At the MACE-MPA-0 (machine-learned potential) level, alpha-Ti3C2Si shows a volume of 12.0 Å³ per atom. When it is measured, the volume is 11.96 Å³/atom (diffraction).
At the PBE level, rhombohedral tin carbide (SnC) (R3m, no. 160) shows a computed smallest direct gap of 0.684 eV.
According to PBEsol, rhombohedral Al2PAs (R3m, no. 160) has an elastic constant C33 of 153.2 GPa, an elastic constant C44 of 37.44 GPa and a hole mass (harmonic mean over directions) of 0.277 m_e.
At the optB88-vdW level, orthorhombic niobium molybdenum tungsten sulfide (NbMo2WS8) (Imm2, no. 44) shows a formation energy of -1.10 eV per atom.
According to PBEsol, anatase (TiO2) (biaxial ε∥ = -3%, (001) plane) has a lowest optical phonon at the zone centre (negative if imaginary) of 132.9 cm⁻¹, a mean electronic relative permittivity of 6.566, a long-wavelength refractive index (mean over directions) of 2.562 and a birefringence (extraordinary less ordinary index) of -0.132. Measurements on unstrained TiO2 (anatase, I41/amd) find an electronic permittivity of 6.25 (single crystal, from square of refractive index), a refractive index of 2.55 (visible) and a size of the birefringence of 0.07 (single crystal, at 589 nm).
According to PBEsol, orthorhombic HfSi3O8 (Fmm2, no. 42) (at 3 gigapascals) has a computed smallest direct gap of 5.014 eV.
According to MACE-MPA-0 (machine-learned potential), CaZnPt3O8 (R3m) has a formation energy of -1.21 eV per atom.
According to PBE, cubic barium strontium titanium oxide (BaSrTi2O6) (Fm-3m, no. 225) (at 2.5 gigapascals) has a volume of 12.5 Å³ per atom.
At the PBE level, L12 ScGa3 (Pm-3m) shows an elastic constant C44 of 33.73 GPa, a Poisson's ratio (Hill average) of 0.289, a longitudinal speed of sound in a polycrystal of 4.478 km/s, a transverse speed of sound in a polycrystal of 2.440 km/s and an elastic Debye temperature of 312.2 K.
According to PBE, monoclinic MgMnOSe (Pm, no. 6) has a largest spin moment on one atom of 3.898 μB.
At the PBE level, hexagonal Ba2H3NO6 (P-62m, no. 189) shows a volume of 13.7 Å³ per atom. Experimentally, it has a volume of 13.09 Å³/atom (150 K, diffraction).
According to PBE, cubic NiCu2 intermetallic (Fm-3m, no. 225) has a volume of 13.8 Å³ per atom.
At the PBEsol level, trigonal mercury zinc sulfide (HgZnS2) (P3m1, no. 156) (at 2 gigapascals) shows an electron effective mass of 0.07 electron masses.
According to PBE, tetragonal vanadium oxide (VO2) (I4/m, no. 87) (remark: doubtful: differences from other cells or methods may come from unequal k-meshes, smearings or other settings) has a spin polarisation near the Fermi level of 94.45 %.
At the LDA level, rhombohedral SnGeSb4Se8 (R-3m, no. 166) (remark: doubtful: it includes the strain energy of another functional's geometry) shows a formation energy of -0.24 eV per atom.
According to PBEsol, hexagonal palladium ruthenium silicide (PdRuSi) (P-62m, no. 189) has a formation energy of -0.44 eV per atom.
According to GW (G0W0@PBE), trigonal SiC (P3m1, no. 156) has a computed band gap of 1.27 eV. Experiment gives SiC (4H, P63mc) a band gap of 3.26 eV (indirect).
According to rSCAN, tetragonal zirconium tungsten selenide (ZrWSe5) (I4mm, no. 107) (at 1.5 gigapascals) (remark: doubtful) has a density of states within about 0.2 eV of the Fermi level of 0.517 states/eV per atom.
At the PBEsol level, Li2Ni3SbO8 (R-3m) (+1.5% biaxial strain in the (0001) plane) shows a density of states within about 0.4 eV of the Fermi level of 0.407 states/eV per atom, a spin polarisation near the Fermi level of 87.70 %, a largest spin moment on one atom of 0.735 μB, an energy relative to the unstrained cell of 2.860 meV/atom and a mean in-plane stress, positive in tension of 3.314 GPa.
According to r²SCAN+rVV10, tetragonal lead tin oxide (PbSnO2) (P4mm, no. 99) (biaxial ε∥ = +1.2%, (001) plane) has an energy relative to the unstrained cell of 2.544 meV/atom and a mean in-plane stress, positive in tension of 1.920 GPa.
According to PET-OMAD-S (machine-learned potential), MgAg2SnSe4 (C2/m) has a formation energy of -0.45 eV per atom.
According to PET-MAD-S 1.6 (machine-learned potential), hexagonal BiPd intermetallic (P63/mmc, no. 194) has a volume of 22.6 Å³ per atom. Experiment gives BiPd (P63/mmc) a volume of 22.04 Å³/atom (diffraction).
At the LDA level, MgZnO2 (P3m1) (at 2.5 GPa) shows a computed band gap of 1.80 eV. Measurements on MgZnO2 (alloy, P63mc) find a band gap of 4.5 eV (film).
At the PBE level, layered LiNiO2 (R-3m, no. 166) (using the LiMoO2 cell parameters) shows a density of states at the Fermi level of 0.490 states/eV per atom, a mean Fermi velocity of 2.111 10⁵ m/s, a spin polarisation near the Fermi level of 100 % and a largest spin moment on one atom of 0.815 μB.
According to PBEsol, trigonal yttrium lutetium aluminum oxide (YLuAl2O6) (P-3m1, no. 164) has a hole mass (harmonic mean over directions) of 1.219 m_e.
According to AM05, orthorhombic Fe2IrPd3Ni2 intermetallic (Pmmm, no. 47) has a magnetic moment of 1.16 μB per atom.
According to PBE, K2CdHgI6 (P4/mmm) (at 4.5 GPa) has a density of states within about 0.2 eV of the Fermi level of 0.138 states/eV per atom.
According to PBE, NbBGe2 (R3m) has a volume of 15.6 Å³ per atom.
At the LDA level, Hf5P5O2 (C2/m) shows a density of states within about 0.4 eV of the Fermi level of 0.242 states/eV per atom.
According to AM05, rhombohedral Sr2SeSO2 (R3m, no. 160) has a computed band gap of 0.54 eV.
According to PBEsol, orthorhombic CdZn9 intermetallic (Amm2, no. 38) (at 10 gigapascals) has a volume of 13.4 Å³ per atom.
At the PBEsol level, orthorhombic GeSi7 (Amm2, no. 38) (+1% [001] uniaxial strain) shows an energy relative to the unstrained cell of 0.743 meV/atom and a uniaxial stress, positive in tension of 1.186 GPa.